tetragonal TlAlH4 in I4/mcm, no. 140 ((001) biaxial strain, ε = +3%) was studied in PBE, where its volume equals 12.6 Å^3/atom. KMgNdHg in F-43m was studied in PET-OMat-S (machine-learned potential), where its incompressibility equals 26 GPa. Within LDA, CdZnGe4O10 in Amm2 (-1.6% biaxial strain in the (001) plane) (remark: doubtful: it relaxed to a cell whose proportions differ from the given one's by over 8%) is found to have a strain energy of 3.988 meV atom⁻¹ and an average of the two in-plane principal stresses (tension taken as positive) of -3.671 GPa. Within PBE+D3(BJ), orthorhombic AuCu3O8 in Amm2, no. 38 (under 8 GPa) is found to have a length of lattice vector a of 8.627 angstrom, a length of lattice vector b of 2.904 angstrom, a lattice constant c of 9.374 angstrom, a mass density of 7.291 g/cc, an average nearest-neighbor distance of 1.915 angstrom and a dilatation ΔV/V of -10.89 %. tetragonal Sr2ScNbO6 in P4/mmm, no. 123 was studied in PBE (remark: without LO-TO splitting), where its top zone-centre optical mode equals 757 1/cm. Within MACE-MPA-0 (machine-learned potential), cubic FeMg2TaO6 in Fm-3m, no. 225 is found to have a volume of 12.0 Å^3/atom. trigonal SnZnO2 in P3m1, no. 156 was studied in PBE, where its volume equals 15.8 Å^3/atom. Within PBE, cristobalite-type germania in P41212, no. 92 ((001) biaxial strain, ε = +1%) is found to have a volume of 15.9 Å^3/atom. As measured, unstrained GeO2 (P42/mnm) has a volume of 9.26 Å³/atom (diffraction). Within PBE+D3(BJ), hexagonal In2SeS in P-6m2, no. 187 is found to have a heat of formation of -0.53 eV atom⁻¹. cubic Pb2HfRuO6 in Fm-3m, no. 225 was studied in PBEsol, where its length of lattice vector a equals 8.035 angstrom, its mass density equals 10.11 g/cc and its average nearest-neighbor distance equals 2.144 angstrom. MgZnO2 in Pm (+1.5% shear strain between [001] and [010]) was studied in PBEsol, where its strain energy equals 0.303 meV atom⁻¹ and its shear component of the stress tensor equals 0.547 GPa. PdNi in Imma was studied in SevenNet-l3i5 (machine-learned potential), where its isotropic shear modulus μ (Hill approximation) equals 63.55 GPa, its VRH-averaged elastic modulus E equals 169.3 GPa, its highest phonon frequency at q = 0 for the cell used in the calculation equals 250.1 1/cm, its E − E(R-3m ordering) equals -17.15 meV atom⁻¹, its Poisson's ratio (Voigt–Reuss–Hill average) equals 0.332 and its polycrystalline longitudinal sound velocity equals 4.968 km/s. rhombohedral Nb2CN in R-3m, no. 166 (uniaxial strain ε = -0.8% along [0001]) was studied in PBE, where its minimum optical phonon frequency ω_min at the Γ point (imaginary modes negative) equals 166.5 1/cm. hcp zirconium ((10-10) biaxial strain, ε = +3%) was studied in r2SCAN (remark: without LO-TO splitting), where its top zone-centre optical mode equals 115 1/cm. Within GW (G0W0@PBE), trigonal Mo2SSe2Te in P3m1, no. 156 is found to have a theoretical VBM–CBM gap of 0.85 eV. Within r2SCAN, 2H-SiC in P63mc (started as wurtzite) is found to have a volume of 10.3 Å^3/atom. Experiment gives it a volume of 10.34 Å³/atom (diffraction). Within PBEsol, cubic InGa3Sb4 in P-43m, no. 215 (remark: doubtful: it includes the strain energy of another functional's geometry) is found to have a heat of formation of -0.09 eV atom⁻¹. Within PET-OMat-S (machine-learned potential), PdRh3 in Pm-3m is found to have a volume of 14.3 Å^3/atom. monoclinic nickel phosphorus trisulfide (NiPS3) in C2/m, no. 12 (uniaxially strained by +3% along [100], zero transverse strain) was studied in vdW-DF-cx (remark: not the ground state; doubtful), where its strain energy equals 5.960 meV atom⁻¹ and its σ (uniaxial, tension positive) equals 3.833 GPa. EuNiGa3 in Pm-3m was studied in PBE+U, where its volume equals 18.4 Å^3/atom. Within r2SCAN, a sheet of Ga2SeS (+3% biaxial strain in its plane) is found to have an E_vac − E_VBM of 6.14 eV. zinc-blende SiGe ((110) biaxial strain, ε = -1.2%) was studied in PET-OMAD-S (machine-learned potential), where its minimum optical phonon frequency ω_min at the Γ point (imaginary modes negative) equals 407.7 1/cm. Within r2SCAN, CsRbPb2Br6 in P4/mmm is found to have a me* of 0.22 m_0. orthorhombic SnGe3O8 in Cmmm, no. 65 (uniaxially strained by +2.4% along [010], zero transverse strain) was studied in revPBE+D3(BJ), where its theoretical lowest direct bandgap equals 0.867 eV. Ga4TeSe3 in P3m1 (-0.5% biaxial strain in the (0001) plane) was studied in PBE+D3(BJ), where its volume equals 25.7 Å^3/atom. Within PBEsol, hexagonal HfSiC2 in P63mc, no. 186 is found to have a theoretical VBM–CBM gap of 1.01 eV. Within r2SCAN, monoclinic HgBe3S4 in Pm, no. 6 (under 4.5 GPa) is found to have a theoretical VBM–CBM gap of 2.11 eV. Within PBE, MnZnPI in Cm (+1.5% biaxial strain in the (010) plane) is found to have a length of lattice vector a of 7.158 angstrom, a length of lattice vector b of 4.171 angstrom, a lattice constant c of 7.617 angstrom, a mass density of 4.271 g/cc, an average nearest-neighbor distance of 2.437 angstrom and a smallest first-neighbour distance of phosphorus of 2.259 angstrom. Within PBEsol, trigonal InPN2 in P3m1, no. 156 (lattice fixed to that of InBN2) is found to have an average DOS within approximately ±0.2 eV of the Fermi level of 0.439 states/eV per atom and a mean magnitude of the group velocity on the Fermi surface of 3.273 10⁵ m/s. Within PBE, BaTiO3 in I4/m (+2% biaxial strain in the (001) plane) (remark: doubtful) is found to have a me* of 3.41 m_0. Measurements on unstrained BaTiO3 (phase not stated) find an electron mass of 10 m_e (smallest effective mass, slightly oxygen-deficient). trigonal SnSiO4 in P-3m1, no. 164 was studied in PBE, where its hole conductivity effective mass (directional harmonic mean) equals 2.421 m_0. CdI2-type magnesium iodide ((0001) biaxial strain, ε = +1.6%) was studied in r2SCAN+D3(BJ), where its strain energy equals 3.210 meV atom⁻¹ and its average of the two in-plane principal stresses (tension taken as positive) equals 0.911 GPa.